Calculated properties

PBEsol run on In2SSe2 (Cc) finished: K_0 = 24 GPa
PBEsol run on Hg4 S2 Se1 Te1 (P-4m2, no. 115) finished: min. optical phonon freq. at Γ (imag. as negative) = 16.54 cm⁻¹
r2SCAN run on Cu1 Lu1 S1 Se1 (C2/m, no. 12) finished: ΔE_f = -1.46 eV atom⁻¹
MACE-MPA-0 (machine-learned potential) run on LaSO (Cmce) finished: volume per atom = 19.6 Å^3/atom [observed: volume 19.43 Å³/atom (diffraction)]
r2SCAN run on Al1 La8 Tl1 Zn6 (Fmm2, no. 42) (remark: doubtful: it includes the strain energy of another functional's geometry) finished: ΔE_f = -0.31 eV atom⁻¹
HSE06 run on Rb4Al5In (Imm2), +1% biaxial strain in the (001) plane finished: calculated VBM–CBM gap = 0.36 eV
r2SCAN+D3(BJ) run on S4 Se2 V1 Zr2 (P3m1, no. 156), under 2 GPa pressure finished: volume per atom = 21.3 Å^3/atom
HSE06 run on Cd1 S6 Zn5 (R3, no. 146) finished: calculated VBM–CBM gap = 3.10 eV